Simulation summary

cubic Ru₂CrLi (Fm3̄m)
functional: r2SCAN
V/N: 12.2 A^3/atom

orthorhombic Ti₃Ba₄O₁₀ (Cmce), -0.75% uniaxial strain along [010]
functional: PBEsol
V/N: 13.6 A^3/atom

hexagonal Co₉Fe (P6̄m2)
functional: PBE
V/N: 10.9 A^3/atom

tetragonal Ni₃Pt₂RuSi₆ (P4mm)
functional: PBEsol
V/N: 12.7 A^3/atom

rhombohedral TiBaO₃, -0.8% biaxial strain in the (10-10) plane
functional: rigid-ion Morse (force field)
V/N: 12.7 A^3/atom
experiment: unstrained TiBaO3 (R3m): volume 12.83 Å³/atom (diffraction)

ScInAlN3 (C2/m), -2.4% biaxial strain in the (100) plane
functional: LDA
V/N: 10.3 A^3/atom

monoclinic MnVTa₂ (P2/m), +2% biaxial strain in the (001) plane
functional: vdW-DF-cx
V/N: 15.2 A^3/atom

tetragonal Sn₂Al₂FeMn (P4̄m2), -1.2% biaxial strain in the (001) plane
functional: AM05
V/N: 16.3 A^3/atom

Sr2Hg2CTe (P-6)
functional: PBE
V/N: 27.4 A^3/atom

orthorhombic W₃NbS₈ (Pmm2), +2.4% biaxial strain in the (010) plane
functional: GFN1-xTB (tight binding)
V/N: 17.6 A^3/atom

CeCuGeH (P-3m1)
functional: r2SCAN
V/N: 15.5 A^3/atom

Re3Si (Pm-3n)
functional: r2SCAN
V/N: 14.2 A^3/atom

zinc-blende AlP (F-43m), +1.2% biaxial strain in the (110) plane
functional: SevenNet-l3i5+D3(BJ) (machine-learned potential)
V/N: 20.5 A^3/atom

K2NiF4-type NiLa₂O₄
functional: CHGNet 0.3.0 (machine-learned potential)
V/N: 14.5 A^3/atom
experiment: volume 13.61 Å³/atom (diffraction)

K2NiF4-type Ca₂SiO₄ (I4/mmm)
functional: r2SCAN
V/N: 10.6 A^3/atom
experiment: Ca2SiO4 (P21/c): volume 12.36 Å³/atom (diffraction)

B11 AgTi, -0.8% biaxial strain in the (110) plane
functional: MACE-MPA-0 (machine-learned potential)
V/N: 17.5 A^3/atom
experiment: unstrained AgTi (P4/mmm): volume 17.17 Å³/atom (diffraction)

trigonal GaAlIn₄N₃P₃ (P3m1)
functional: LDA
V/N: 18.0 A^3/atom

rhombohedral ordered Cd₀.₂₅Zn₀.₇₅O (R3m), -0.75% biaxial strain in the (0001) plane
functional: MACE-MPA-0+D3(BJ) (machine-learned potential)
V/N: 13.0 A^3/atom

tetragonal Pb₂Th₃ (P4/mbm)
functional: r2SCAN+SOC
V/N: 31.6 A^3/atom

GeSi3 (Pmn21)
functional: GFN1-xTB (tight binding)
V/N: 22.6 A^3/atom

cubic Zr₃N₄ (I4̄3d)
functional: LDA
V/N: 15.0 A^3/atom

3R-MoS₂ (R3m), +3.6% uniaxial strain along [11-20]
functional: PET-OMat-S+D3(BJ) (machine-learned potential)
V/N: 17.8 A^3/atom
experiment: unstrained MoS2 (R3m): volume 17.68 Å³/atom (diffraction)

cubic Li₂S
functional: RPBE
V/N: 16.2 A^3/atom
experiment: volume 15.62 Å³/atom (diffraction)

FeCo3 (Pmm2), -0.5% biaxial strain in the (001) plane
functional: rev-vdW-DF2
V/N: 10.7 A^3/atom

monoclinic NiZrHf₂Si₄ (Pm)
functional: r2SCAN+rVV10
V/N: 16.4 A^3/atom

cubic AgYCs₂F₆ (Fm3̄m), +1.5% biaxial strain in the (110) plane
functional: r2SCAN
V/N: 19.8 A^3/atom

hexagonal ZrSiO₄ (P6₃mc), +3% biaxial strain in the (0001) plane
functional: PBE
V/N: 24.3 A^3/atom
experiment: unstrained ZrSiO4 (I41/amd): volume 10.91 Å³/atom (diffraction)

monoclinic SiCO₄ (C2), at 5 GPa
functional: PBE
V/N: 11.6 A^3/atom

monoclinic ordered AlP₀.₂₅As₀.₇₅ (Cm)
functional: rSCAN
V/N: 22.2 A^3/atom

orthorhombic Cu₂Li₂NCl (Immm), +0.5% biaxial strain in the (010) plane
functional: r2SCAN
V/N: 16.2 A^3/atom

bct Sn (I4/mmm)
functional: rSCAN
V/N: 27.2 A^3/atom
experiment: volume 29.51 Å³/atom (diffraction)

monoclinic Nb₂TiWO₈ (Pm), +1% uniaxial strain along [001]
functional: PBEsol
V/N: 11.2 A^3/atom